{"formula": "AuAlMn3O8", "sg": "Cm", "xc": "SevenNet-0 (machine-learned potential)", "remark": "doubtful: it relaxed to a cell whose proportions differ from the given one's by over 8%; without LO-TO splitting", "top zone-centre optical mode [cm^-1]": 664}
{"formula": "layered LiNiO2", "sg": "R-3m", "case": "ε_biax = -0.75% in the (0001) plane", "expt.": "unstrained LiNiO2 (rhombohedral CsCl2I type, R-3m): density = 4.81 g/cm³; unstrained LiNiO2 (rhombohedral, R-3m): a = 2.88, c = 14.2 Å (hexagonal axes)", "xc": "DFT (PBE)", "a-axis lattice constant [Å]": 2.874, "unit-cell parameter c [Å]": 14.27, "mass per unit volume [g/cm³]": 4.763, "average distance from each atom to its closest neighbor [Å]": 2.006, "d_min(O–first shell) [Å]": 1.968, "distance from O to its farthest first-shell neighbor [Å]": 2.121}
{"formula": "Mn2STe", "sg": "R-3m", "xc": "SCAN", "remark": "doubtful: it includes the strain energy of another functional's geometry", "enthalpy of formation [eV per atom]": -0.59}
{"formula": "Hf2TiCN2", "sg": "Imm2", "xc": "DFT (PBEsol)", "volume [Å^3/atom]": 11.1}
{"formula": "Sc5VN6", "sg": "P-3m1", "xc": "PET-OMat-S (machine-learned potential)", "volume [Å^3/atom]": 11.0}
{"formula": "rock-salt InN", "sg": "Fm-3m", "expt.": "InN (P63mc): volume = 15.39 Å³/atom (diffraction)", "xc": "TPSS", "volume [Å^3/atom]": 12.9}
{"formula": "B6N5P", "sg": "R32", "xc": "GFN1-xTB (tight binding)", "calculated Eg [eV]": 1.78}
{"formula": "CsRbMg2Br6", "sg": "P-6m2", "xc": "DFT (PBE)", "enthalpy of formation [eV per atom]": -1.73}
{"formula": "AuZn", "sg": "Fd-3m", "xc": "r2SCAN meta-GGA", "remark": "without LO-TO splitting", "top zone-centre optical mode [cm^-1]": 138}
{"formula": "Ga6Al2NP7", "sg": "Pm", "case": "+0.8% biaxial strain in the (100) plane", "xc": "DFT (PBE)", "hole eff. mass (directional harmonic avg.) [m_0]": 0.223, "energy difference ΔE with respect to the unstrained lattice [meV/atom]": 1.179, "mean in-plane stress σ∥ (positive = tensile) [GPa]": 1.366}
{"formula": "ordered Cd0.5Zn0.5SiO3", "sg": "R3", "xc": "DFT (PBEsol)", "electron effective mass m* [m_0]": 0.31}
{"formula": "NbWS4", "case": "isolated sheet, biaxial strain ε∥ = +2%", "xc": "DFT-LDA", "workfunction [eV]": 6.23}
{"formula": "Ta3Co5C2", "sg": "P4/mbm", "xc": "DFT (PBE)", "enthalpy of formation [eV per atom]": -0.05}
{"formula": "MoTe2", "case": "isolated sheet", "xc": "DFT-LDA", "electronic density of states near the Fermi level (within about 0.2 eV) [states/eV per atom]": 0.199}
{"formula": "B2 RbCl", "expt.": "RbCl (NaCl type, Fm-3m): density = 2.76 g/cm³", "xc": "DFT (PBEsol)", "a-axis lattice constant [Å]": 3.888, "mass per unit volume [g/cm³]": 3.417, "average distance from each atom to its closest neighbor [Å]": 3.367, "d_min(Rb–first shell) [Å]": 3.367, "distance from Rb to its farthest first-shell neighbor [Å]": 3.367}
{"formula": "Y8O8STe3", "sg": "P4/mmm", "case": "external pressure of 4 GPa", "xc": "PBE0@PBE", "calculated Eg [eV]": 2.70}
{"formula": "Ni3Cu3Sn2", "sg": "Amm2", "case": "+3.6% (001) biaxial strain, out-of-plane dimension fixed", "xc": "DFT (PBEsol)", "electronic density of states near the Fermi level (within about 0.2 eV) [states/eV per atom]": 0.569, "energy difference ΔE with respect to the unstrained lattice [meV/atom]": 33.36, "mean in-plane stress σ∥ (positive = tensile) [GPa]": 10.45}
{"formula": "Pb3ZrNb2O9", "sg": "Pm", "xc": "MACE-MPA-0 (machine-learned potential)", "volume [Å^3/atom]": 14.6}
{"formula": "SiO2", "sg": "I41/amd", "case": "ε_biax = +3% in the (100) plane", "xc": "non-SCC DFTB (tight binding)", "energy difference ΔE with respect to the unstrained lattice [meV/atom]": 24.69, "mean in-plane stress σ∥ (positive = tensile) [GPa]": 15.23}
{"formula": "SiC", "sg": "P3m1", "expt.": "SiC (β, cubic, F-43m): formation enthalpy = -65.3 kJ/mol (298 K)", "xc": "r2SCAN meta-GGA", "enthalpy of formation [eV per atom]": -0.36}
{"formula": "SnSe", "sg": "Fm-3m", "case": "on the lattice of GeSe", "xc": "DFT (PBEsol)", "average distance from each atom to its closest neighbor [Å]": 2.779, "average nearest-neighbor distance at the 6-coordinate Sn site [Å]": 2.779}
{"formula": "ordered In0.5Al0.5P0.5As0.5", "sg": "Cc", "xc": "DFT (PBE)", "remark": "doubtful: it includes the strain energy of another functional's geometry", "enthalpy of formation [eV per atom]": -0.40}
{"formula": "ordered Si1.5Ge0.5C", "sg": "P3m1", "xc": "DFT (PBEsol)", "a-axis lattice constant [Å]": 3.051, "unit-cell parameter c [Å]": 19.31, "mass per unit volume [g/cm³]": 3.858, "average distance from each atom to its closest neighbor [Å]": 2.057, "d_min(Ge–first shell) [Å]": 2.471, "distance from Ge to its farthest first-shell neighbor [Å]": 3.051}
{"formula": "ordered Cd0.5Zn0.5Te", "sg": "P3m1", "xc": "DFT (PBEsol)", "hole eff. mass (directional harmonic avg.) [m_0]": 0.214}